DFT results

compound & space group & system & theory & volume [Å³/atom] & lab value \\
\hline
zinc-blende SiGe & F-43m & -1% biaxial strain in the (001) plane & LDA & 20.3 & - \\
zinc-blende BP & F-43m & - & PET-OMAD-S (machine-learned potential) & 11.5 & volume = 11.68 Å³/atom (diffraction) \\
rock-salt CaO & Fm$\bar{3}$m, cubic & - & PET-MAD-S 1.6 (machine-learned potential) & 13.8 & volume = 13.97 Å³/atom (293 K, diffraction) \\
AlCu & P3m1, trigonal & - & LDA & 13.1 & AlCu (C2/m): volume = 14.03 Å³/atom (diffraction) \\